DFT results

InGaAlAs3 (C2221) | DFT (r2SCAN) | unit-cell parameter a: 5.832 angstrom | unit cell dimension b: 17.37 angstrom | cell length c: 5.816 angstrom | density: 4.920 g/cm3 | average nearest-neighbor distance ⟨d_NN⟩: 2.488 angstrom
V4MoAl (P4/mmm), 2 GPa | DFT (r2SCAN) | unit-cell parameter a: 3.066 angstrom | cell length c: 8.777 angstrom | density: 6.574 g/cm3 | average nearest-neighbor distance ⟨d_NN⟩: 2.579 angstrom | shortest Al nearest-neighbour distance: 2.653 angstrom | maximum distance from Al to its first-shell neighbors: 3.066 angstrom
L12 ZrRh3, +1.2% equibiaxial strain in (111) | DFT (r2SCAN) | unit-cell parameter a: 3.951 angstrom | density: 10.77 g/cm3 | average nearest-neighbor distance ⟨d_NN⟩: 2.776 angstrom | shortest Zr nearest-neighbour distance: 2.776 angstrom | maximum distance from Zr to its first-shell neighbors: 2.812 angstrom | ε_⊥ (normal to the (111) plane): -0.705 % [experiment: unstrained ZrRh3 (Pm-3m): a = 3.92 Å (diffraction)]
pirquitasite (Ag2ZnSnS4) (I-4) | hybrid DFT (HSE06) | unit-cell parameter a: 5.838 angstrom | cell length c: 10.94 angstrom | density: 4.705 g/cm3 | average nearest-neighbor distance ⟨d_NN⟩: 2.418 angstrom | shortest Sn nearest-neighbour distance: 2.410 angstrom | maximum distance from Sn to its first-shell neighbors: 2.410 angstrom [experiment: a = 5.813, c = 10.779 Å (295 K, joint neutron and X-ray powder Rietveld refinement), density 4.822 g/cm³ (pirquitasite, calculated from X-ray cell, X-ray diffraction)]